Computed values

Pu2CoHgO8 (Cmmm) | r²SCAN+U | volume 13.4 Å³/atom
TlS (R-3m) | r²SCAN+rVV10 | volume 24.7 Å³/atom [measured: TlS (I4/mcm): volume = 25.76 Å³/atom (diffraction)]
AlPdCaSi2 (I-4m2) | r2SCAN | volume 17.6 Å³/atom
RuSb2O6 (P42/mnm) | r2SCAN | volume 11.7 Å³/atom
NH2TeF5 (P21) | r²SCAN+rVV10 | volume 11.7 Å³/atom [measured: volume = 12.69 Å³/atom (160 K, diffraction)]
Rb2CdNpO6 (Fm-3m) | r2SCAN | volume 15.6 Å³/atom
Co2HfMg (P4/mmm) | r2SCAN | volume 15.1 Å³/atom
Co3VNb (P-1) | r2SCAN | volume 12.6 Å³/atom
CuIr4Y5 (P4/mmm) | r2SCAN | volume 20.2 Å³/atom
Eu3Ba3NaSi6O20 (Ama2) | r2SCAN | volume 14.9 Å³/atom [measured: volume = 14.87 Å³/atom (293 K, diffraction)]
La3AsP2 (I4/mmm) | r²SCAN+rVV10 | volume 28.3 Å³/atom
CuAgRb2Cl4 (Fddd) | r²SCAN+rVV10 | volume 27.7 Å³/atom
PdNiTi (C2/m) | r2SCAN | volume 13.7 Å³/atom
Pd4CaAs3 (P4/mmm) | r2SCAN | volume 18.1 Å³/atom
Ir3Co (P4/mmm) | r2SCAN | volume 13.4 Å³/atom
Sr2CuO2I (R-3m) | r2SCAN | volume 23.9 Å³/atom
LuAgSn (P63mc) | r2SCAN | volume 22.8 Å³/atom
BaScBi (I4/mmm) | r²SCAN+rVV10 | volume 34.2 Å³/atom
Fe3Mn2Li5O10 (P-1) | r²SCAN+U | volume 9.2 Å³/atom
AuNiNb (P-6m2) | r2SCAN | volume 15.0 Å³/atom
CuSF (P-1) | r2SCAN | volume 14.1 Å³/atom
PdScP (P-62m) | r2SCAN | volume 15.8 Å³/atom
Mn2Ni9Pd (P4/mmm) | r2SCAN | volume 11.4 Å³/atom
In3AuYb3Ge2 (P-62m) | r2SCAN | volume 22.8 Å³/atom [measured: volume = 22.77 Å³/atom (293 K, diffraction)]
Bi4Rh3Sr2 (Fmmm) | r²SCAN+rVV10 | volume 25.3 Å³/atom
Sr3Ba3Sb4As2 (P-62m) | r²SCAN+rVV10 | volume 37.5 Å³/atom
C8H14O4 (P1) | r²SCAN+rVV10 | volume 7.9 Å³/atom [measured: volume = 8.53 Å³/atom (296 K, diffraction)]
SnNiGe (F-43m) | r2SCAN | volume 17.7 Å³/atom
In5Pd3La2 (Cmc21) | r2SCAN | volume 22.9 Å³/atom
La4Sb2AsS (P2/m) | r²SCAN+rVV10 | volume 31.0 Å³/atom
Rb2NaAgSe2 (Ibam) | r²SCAN+rVV10 | volume 28.7 Å³/atom
ScMnCe2S6 (R3) | r2SCAN | volume 23.5 Å³/atom